DFT results

- ScNi5 (F-43m), +0.8% biaxial strain in the (111) plane: DFT-r2SCAN volume 12.2 Å³/atom; vs experiment: unstrained ScNi5 (P6/mmm): volume = 12.34 Å³/atom (diffraction)